Within PBEsol, Nb3Si5C8 (P3m1) (-1.2% strain applied along the [1-100] axis) is found to have an average volume per atom of 11.7 A^3/atom. K2SnAs2 (Ibam) (+0.8% uniaxial strain along [010]) was studied in HSE06, where its average volume per atom equals 34.3 A^3/atom. Within EAM (force field), TiMo4 (C2/m) (+2% biaxial strain in the (010) plane) is found to have an average volume per atom of 16.4 A^3/atom. Within r2SCAN, Sc5PSe4 (I4/m) (pressurized to 8 GPa) is found to have an average volume per atom of 18.7 A^3/atom. PtNi (R-3m) (nonmagnetic calculation) was studied in PBEsol, where its average volume per atom equals 12.9 A^3/atom. Within LDA, B19 MoIr is found to have an average volume per atom of 14.3 A^3/atom. As measured, it has a volume of 14.64 Å³/atom (diffraction). Al2PAs (R3m) (-1.6% (10-10) biaxial strain) was studied in PET-OMAD-S (machine-learned potential), where its average volume per atom equals 21.2 A^3/atom. Within MACE-MPA-0 (machine-learned potential), CaFeO2 (P4/mmm) is found to have an average volume per atom of 13.0 A^3/atom. Experimentally, it has a volume of 12.69 Å³/atom (diffraction). Ta2Nb3Pd (Cmmm) was studied in HSE06, where its average volume per atom equals 17.4 A^3/atom. Within PBEsol, Ge6Se5Te (C2/m) is found to have an average volume per atom of 22.1 A^3/atom. BaMg2Cd3 (P4/mmm) was studied in r2SCAN, where its average volume per atom equals 25.6 A^3/atom. Within HSE06+D3, CSe2 (P4_2/mnm) (at 2 GPa, starting from the P42/mnm structure) is found to have an average volume per atom of 26.4 A^3/atom. Ti5Co6Cu (Immm) (+1.5% strain applied along the [001] axis) was studied in MACE-MPA-0 (machine-learned potential), where its average volume per atom equals 12.9 A^3/atom. Within r2SCAN, D03-ordered Fe3Al (+0.75% strain applied along the [110] axis) (remark: doubtful: the cells may differ in a second way, such as a distortion that only some of them made, so their differences needn't come from the stated change) is found to have an average volume per atom of 12.0 A^3/atom. TiO2 (P6_3/mmc) (pressurized to 8 GPa) was studied in PBEsol+U, where its average volume per atom equals 23.1 A^3/atom. When TiO2 (P42/mnm) at ambient pressure is measured, the volume is 10.39 Å³/atom (300 K, diffraction). NdNi4Cu (Cmmm) was studied in PBEsol, where its average volume per atom equals 13.5 A^3/atom. Within PET-MAD-S 1.6 (machine-learned potential), MgTaAu6 (P4/mmm) (+1.2% biaxial strain in the (100) plane) is found to have an average volume per atom of 17.8 A^3/atom. Cd3ZnS3Te (P3m1) (pressurized to 4 GPa) was studied in PET-OMAD-S (machine-learned potential), where its average volume per atom equals 23.8 A^3/atom. Cu2CaGeS2Te2 (P1) was studied in PBEsol, where its average volume per atom equals 23.4 A^3/atom. LiCu2SbSe4 (I-42m) was studied in r²SCANh, where its average volume per atom equals 23.4 A^3/atom. Within PBEsol, Ba5SrLa2Sn8 (I4/mmm) is found to have an average volume per atom of 33.9 A^3/atom. Within rev-vdW-DF2, Ge2SSe (Pmn21) (+0.8% biaxial strain in the (010) plane) is found to have an average volume per atom of 22.5 A^3/atom. Sc4PtNi2Al (R-3m) (-0.5% biaxial strain in the (0001) plane) was studied in PET-OMAD-S (machine-learned potential), where its average volume per atom equals 16.7 A^3/atom. TaNbO5 (Pm) (+2.4% (001) biaxial strain) was studied in r2SCAN, where its average volume per atom equals 14.3 A^3/atom. VNi2Al (P4/mmm) was studied in MS-PBEl, where its average volume per atom equals 11.8 A^3/atom. Within PBEsol, Ta3Cr5 (Cmmm) is found to have an average volume per atom of 13.6 A^3/atom. Hg3ZnS2Se2 (Cmm2) was studied in Stillinger-Weber (force field), where its average volume per atom equals 25.2 A^3/atom. Within r2SCAN, Pb2CdS3 (Immm) is found to have an average volume per atom of 24.5 A^3/atom. UV2 (Fd-3m) (+4.5% strain applied along the [001] axis) was studied in PBEsol, where its average volume per atom equals 15.8 A^3/atom. Ag4Zn2Si2SeSTe6 (P1) was studied in MACE-MPA-0 (machine-learned potential), where its average volume per atom equals 29.0 A^3/atom. Within PET-OMAD-S (machine-learned potential), CaRhAs (P2_13) is found to have an average volume per atom of 21.1 A^3/atom. Hf2NiCu3AlGa (P3m1) (+2.25% (0001) biaxial strain) was studied in r2SCAN, where its average volume per atom equals 15.1 A^3/atom.